Within MEAM (force field), MgAl2 (Fd-3m, No. 227) (+0.75% (001) biaxial strain) (remark: without LO-TO splitting) is found to have a top zone-centre optical mode of 408 cm-1.

Ba2CdAs2 (Cmc21, No. 36) was studied in r2SCAN (remark: doubtful: it includes the strain energy of another functional's geometry), where its enthalpy of formation equals -1.16 eV/atom.

ordered In0.5Ga0.5Se (P3m1, No. 156) was studied in PBEsol+D3(BJ), where its direction-averaged hole mass mh (harmonic mean) equals 0.106 m_0.

RuCoNiSi6 (I4mm, No. 107) (P = 6 GPa) was studied in LDA, where its DOS within ~0.2 eV of EF equals 0.346 states/eV per atom.

Within PET-OMat-S (machine-learned potential), LaCeBr6 (P-6, No. 174) (+2% uniaxial strain parallel to [11-20]) is found to have a strain energy per atom of 0.715 meV/atom and a uniaxial normal stress (compression negative) of 0.336 GPa.

Within PBE+U, FeAl2O4 (I41/amd) is found to have a net spin moment of 0.00 Bohr magnetons per atom.

Within PBEsol, SrCaHfIrO6 (I-4, No. 82) is found to have a volume per atom of 12.4 Å³/atom.

ZnAl2 (P-3m1) (-3% biaxial strain in the (0001) plane) was studied in r2SCAN (remark: doubtful: the k-mesh, or the interpolation on it, may be too coarse), where its min. optical phonon freq. at Γ (imag. as negative) equals 95.60 cm-1.

Within PBE, PbCd2SSe2 (P-3m1) (remark: without LO-TO splitting) is found to have a top zone-centre optical mode of 200 cm-1.

Within PET-MAD-S 1.6 (machine-learned potential), Li2In3Sn2Pb (Pmmm, No. 47) is found to have an isotropic shear modulus μ (Hill approximation) of 12.93 GPa and an aggregate Young's modulus Y (VRH) of 35.11 GPa.

Within MACE-MPA-0 (machine-learned potential), CdZn5S5Se (P3m1, No. 156) (+2% (11-20) biaxial strain) is found to have a strain energy per atom of 6.117 meV/atom and a direction-averaged in-plane stress σip (positive for tension) of 2.232 GPa.

Within PBEsol, hexagonal WC is found to have a DOS within ~0.2 eV of EF of 0.148 states/eV per atom.

Experiment gives PbZr0.5Ti0.5O3 (alloy, P4mm) a refractive index of 2.54 (film, ellipsometry at 633 nm). Experiment gives PbZr0.5Ti0.5O3 (perovskite, P4mm) an electronic permittivity of 5.64 (film, spectroscopic ellipsometry). Within PBE, ordered PbZr0.5Ti0.5O3 (Pmm2, No. 25) is found to have a min. optical phonon freq. at Γ (imag. as negative) of 45.31 cm-1, a one-third of the trace of the high-frequency dielectric tensor of 6.144 and a n∞ (orientational average) of 2.479.

AuScHg2 (Fm-3m, No. 225) was studied in PBE, where its min. optical phonon freq. at Γ (imag. as negative) equals 75.21 cm-1.

Within PBEsol, AuAsP2O7 (C2) is found to have a theoretical density of 5.285 g/cm³, an average distance from each atom to its closest neighbor of 1.642 Å, a unit cell dimension a of 6.697 Å, a cell length b of 9.547 Å, a unit cell dimension c of 4.492 Å and a cell angle beta (conventional cell) of 102.7 °.

Within MACE-MPA-0 (machine-learned potential), Ga2AlAs3 (Cm, No. 8) is found to have a compression modulus of 72 GPa.

WP2 (C2/m, No. 12) (+2% (100) biaxial strain) was studied in PW91, where its DOS within ~0.2 eV of EF equals 0.273 states/eV per atom.

YSc4GaN6 (P4mm, No. 99) (P = 9 GPa) was studied in PBE (remark: doubtful: so small a gap may close between the k-points), where its theoretical band gap equals 0.03 eV.

Within PBEsol, K3TaNb2O9 (P4mm, No. 99) (+1% uniaxial strain parallel to [110]) is found to have an average lateral strain of -0.318 %.

Within PET-OMAD-S+D3(BJ) (machine-learned potential), ordered W0.5Mo0.5Se2 (Pmmn, No. 59) (-4.5% [001] uniaxial strain, lateral dimensions fixed) (remark: without LO-TO splitting) is found to have a top zone-centre optical mode of 357 cm-1.

ordered Ga0.4Al0.6P (I-4m2, No. 119) (P = 3 GPa) was studied in PBE, where its static k value equals 11.1.

Within PBE+U, Ag3FeNi2O6 (C2/m, No. 12) is found to have a unit cell dimension a of 16.24 Å, a cell length b of 3.005 Å, a unit cell dimension c of 6.067 Å and a cell angle beta (conventional cell) of 111.4 °.

ordered NiGe0.5Si0.5 (Pmn21, No. 31) (+3% (001) biaxial strain) was studied in PBE, where its unit cell dimension a equals 3.496 Å, its cell length b equals 5.501 Å, its unit cell dimension c equals 5.536 Å, its theoretical density equals 6.803 g/cm³, its average distance from each atom to its closest neighbor equals 2.343 Å and its min. Ge–1NN distance equals 2.396 Å.

Measurements on KTaO3 (Pm-3m) find a density of 7.022 g/cm³ (cubic perovskite, calculated from crystal structure) and a = 3.989 Å (cubic perovskite). Within PBEsol, cubic KTaO3 is found to have a theoretical density of 7.033 g/cm³, an average distance from each atom to its closest neighbor of 2.158 Å, a unit cell dimension a of 3.985 Å and a mean K-site bond distance (CN = 6) of 2.818 Å.